formula, space group, system, functional, remark, result, observed
CuAgAlFeS4, P2, "superlattice, 2/2 stacking", DFT-PBEsol, not the ground state, ρ 4.165 g/cc; avg. NN distance rNN 2.283 angstrom; a-axis length 5.352 angstrom; b 10.56 angstrom; c lattice constant 5.395 angstrom; lattice parameter β (conventional cell) 90.02 degrees, -
CuAu-ordered AlGaN2, P-4m2, 1 + 1 superlattice, DFT-PBEsol, -, ρ 4.744 g/cc; avg. NN distance rNN 1.908 angstrom; a-axis length 3.142 angstrom; c lattice constant 4.423 angstrom; Ga–neighbour distance averaged over the 4 closest atoms 1.948 angstrom; Al–neighbour distance averaged over the 4 closest atoms 1.895 angstrom, -
alpha-silver gallate, -, -, DFT-HSE06, -, ρ 7.202 g/cc; avg. NN distance rNN 2.025 angstrom; a-axis length 3.002 angstrom; c lattice constant 18.57 angstrom; Ga–neighbour distance averaged over the 6 closest atoms 2.001 angstrom, "a = 2.989, c = 18.534 Å (3-layer polytype, powder)"
UAs2O6, C2/m, -, r2SCAN+D3(BJ), -, ρ 6.485 g/cc; avg. NN distance rNN 1.789 angstrom; a-axis length 12.95 angstrom; b 3.979 angstrom; c lattice constant 4.923 angstrom; lattice parameter β (conventional cell) 102.3 degrees, -
MnFeCo, Cmme, 2 + 2 superlattice, DFT-PBEsol, -, ρ 8.716 g/cc; avg. NN distance rNN 2.393 angstrom; a-axis length 2.750 angstrom; b 11.90 angstrom; c lattice constant 7.903 angstrom; Fe–neighbour distance averaged over the 8 closest atoms 2.411 angstrom, -
Ca2ZrPbO6, C2/m, -, DFT-HSE06, -, ρ 5.871 g/cc; avg. NN distance rNN 2.137 angstrom; a-axis length 9.909 angstrom; b 5.803 angstrom; c lattice constant 5.700 angstrom; lattice parameter β (conventional cell) 125.0 degrees, -
TiPt2S6, R-3, -, HSE06+D3, -, ρ 5.956 g/cc; avg. NN distance rNN 2.382 angstrom; a-axis length 5.972 angstrom; c lattice constant 17.07 angstrom; S–neighbour distance averaged over the 3 closest atoms 2.393 angstrom, -
NaAlTe2, P-3m1, -, DFT-r2SCAN, -, ρ 4.691 g/cc; avg. NN distance rNN 2.921 angstrom; a-axis length 4.090 angstrom; c lattice constant 7.459 angstrom; Al–neighbour distance averaged over the 6 closest atoms 2.823 angstrom, -
MgZnPd6Cu4, P-3m1, "superlattice, 1/1 stacking", DFT-r2SCAN, -, ρ 9.945 g/cc; avg. NN distance rNN 2.586 angstrom; a-axis length 4.253 angstrom; c lattice constant 10.47 angstrom; Mg–neighbour distance averaged over the 8 closest atoms 2.626 angstrom; Zn–neighbour distance averaged over the 8 closest atoms 2.597 angstrom, -
Ga2SbAs, P3m1, "superlattice, 1/1 stacking", DFT-r2SCAN, -, ρ 5.409 g/cc; avg. NN distance rNN 2.513 angstrom; a-axis length 4.163 angstrom; c lattice constant 6.876 angstrom; As–neighbour distance averaged over the 4 closest atoms 2.510 angstrom; Sb–neighbour distance averaged over the 4 closest atoms 2.610 angstrom, -
Hf3Zr3FeSe2, P31m, "superlattice, 2/2 stacking", DFT-r2SCAN, -, ρ 9.941 g/cc; avg. NN distance rNN 2.711 angstrom; a-axis length 7.518 angstrom; c lattice constant 6.981 angstrom; Hf–neighbour distance averaged over the 2 closest atoms 2.712 angstrom; Zr–neighbour distance averaged over the 2 closest atoms 2.684 angstrom, -
CuIrAl4, Pmmn, 2 + 2 superlattice, DFT-r2SCAN, -, ρ 6.162 g/cc; avg. NN distance rNN 2.506 angstrom; a-axis length 4.083 angstrom; b 5.823 angstrom; c lattice constant 8.244 angstrom; Ir–neighbour distance averaged over the 8 closest atoms 2.518 angstrom, -